We ran optB86b-vdW on PbFCl-type BaClF and found that its formation energy is -3.52 eV per atom.
We ran r2SCAN on rhenium carbide (Re₂C) in P6₃/mmc, hexagonal and found that its c-axis lattice parameter is 9.841 Å. Experimentally, it has a = 2.842, c = 9.858 Å (powder XRD).
We ran HLE17 on ZnAl₂O₄ spinel (structure relaxed at the r²SCAN level) and found that its computed lowest direct bandgap is 5.28 eV.
When potassium silver indium selenide (K₂AgIn₃Se₆) in C2/c, monoclinic is calculated with r²SCANh, the computed energy gap is 2.16 eV.
When B20 RuGe in P213 is calculated with LDA, the formation energy is -0.30 eV per atom.
When MnV2O4 in Fd-3m is calculated with BEEF-vdW, the second-order elastic constant C33 is 182 GPa, the second-order elastic constant C44 is 43.3 GPa and the second-order elastic constant C66 is 43.3 GPa.
When zinc-blende ZnS in F4̄3m, cubic is calculated with LDA, the formation energy is -0.85 eV per atom. In experiments on it, the formation enthalpy is -203 kJ/mol, or -1.05 eV/atom (zinc blende, 298 K).
When sphalerite ZnSe is calculated with optB86b-vdW, the formation energy is -0.68 eV per atom. As measured, it has a formation enthalpy of -0.8447 eV/atom (298 K).
When rock-salt RbCl is calculated with PBE+D3, the bulk modulus B0 is 16 GPa. Measurements on RbCl (Fm-3m) find a bulk modulus of 15.6 GPa (rocksalt, 293 K).
We ran r²SCAN+rVV10 on hexagonal Ni₂P and found that its a-axis length is 5.796 Å and its c-axis lattice parameter is 3.340 Å. In experiments on it, a = 5.86, c = 3.37 Å (C22 type).
When chalcopyrite ZnSnP₂ is calculated with LDA, the static k value is 14.7. Measurements on it find a static permittivity of 10 (chalcopyrite, 300 K).
We ran revPBE+D3 on rutile IrO₂ and found that its local spin moment on Ir is 0.00 μB.